Calculated properties

## Cs2Pt in P63/mmc
r2SCAN results
hydrostatic pressure coefficient of the energy gap: 70.7 meV/GPa
calculated ∂Eg/∂(ln V): -1.11 eV
calculated change in the smallest direct energy gap per unit volumetric strain: -1.20 eV
bulk modulus (K): 15.7 GPa

## Sr₃Mn₂NbO₉ in P3̄m1
r2SCAN+U results
hydrostatic pressure coefficient of the energy gap: -10.9 meV/GPa
calculated ∂Eg/∂(ln V): 1.86 eV
calculated change in the smallest direct energy gap per unit volumetric strain: 1.83 eV
d ln M/d ln V: 0.45
bulk modulus (K): 171 GPa

## Lu₃Y₁₃O₂₄ in C2
r2SCAN results
hydrostatic pressure coefficient of the energy gap: 20.4 meV/GPa
calculated ∂Eg/∂(ln V): -3.10 eV
calculated change in the smallest direct energy gap per unit volumetric strain: -3.20 eV
bulk modulus (K): 152 GPa

## Zn₂RhF₈ in C2/m
r2SCAN results
hydrostatic pressure coefficient of the energy gap: -15.1 meV/GPa
calculated ∂Eg/∂(ln V): 1.16 eV
calculated change in the smallest direct energy gap per unit volumetric strain: 1.16 eV
d ln M/d ln V: 0.09
bulk modulus (K): 77.1 GPa

## Rb₂Te in P6₃/mmc
r2SCAN+rVV10 results
hydrostatic pressure coefficient of the energy gap: 159 meV/GPa
calculated ∂Eg/∂(ln V): -2.46 eV
calculated change in the smallest direct energy gap per unit volumetric strain: -2.46 eV
bulk modulus (K): 15.4 GPa

## CsCr(NH₃)₆(ClO₄)₂Cl₂ in R3̄
r2SCAN+U+rVV10 results
hydrostatic pressure coefficient of the energy gap: 95.6 meV/GPa
calculated ∂Eg/∂(ln V): -2.09 eV
calculated change in the smallest direct energy gap per unit volumetric strain: -2.10 eV
d ln M/d ln V: 0.03
bulk modulus (K): 21.9 GPa

## C₁₀H₁₂BrNO₃S in P2₁
r2SCAN+rVV10 results
hydrostatic pressure coefficient of the energy gap: -126 meV/GPa
calculated ∂Eg/∂(ln V): 1.44 eV
calculated change in the smallest direct energy gap per unit volumetric strain: 1.29 eV
bulk modulus (K): 11.4 GPa

## ZnTiO₃ in P1̄
r2SCAN results
hydrostatic pressure coefficient of the energy gap: -9.8 meV/GPa
calculated ∂Eg/∂(ln V): 0.56 eV
calculated change in the smallest direct energy gap per unit volumetric strain: 0.40 eV
bulk modulus (K): 56.9 GPa

## NdCuO₂ in R3̄m
r2SCAN results
remark: 4f levels left out
hydrostatic pressure coefficient of the energy gap: 4.3 meV/GPa
calculated ∂Eg/∂(ln V): -0.50 eV
calculated change in the smallest direct energy gap per unit volumetric strain: -0.39 eV
bulk modulus (K): 115 GPa

## MgTa₂O₆ in Pbcn
r2SCAN results
hydrostatic pressure coefficient of the energy gap: 6.9 meV/GPa
calculated ∂Eg/∂(ln V): -1.06 eV
calculated change in the smallest direct energy gap per unit volumetric strain: -0.84 eV
bulk modulus (K): 155 GPa
expt.: MgTa2O6 (P42/mnm): bulk modulus = 205.8 GPa (powder, high-pressure synchrotron X-ray diffraction)

## Sr₄TiN₄ in P1̄
r2SCAN results
hydrostatic pressure coefficient of the energy gap: 31.4 meV/GPa
calculated ∂Eg/∂(ln V): -2.46 eV
calculated change in the smallest direct energy gap per unit volumetric strain: -2.94 eV
bulk modulus (K): 78.2 GPa

## Ba₄Bi₂O in I4mm
r2SCAN+rVV10 results
hydrostatic pressure coefficient of the energy gap: -53.8 meV/GPa
calculated ∂Eg/∂(ln V): 1.82 eV
calculated change in the smallest direct energy gap per unit volumetric strain: 1.82 eV
bulk modulus (K): 33.9 GPa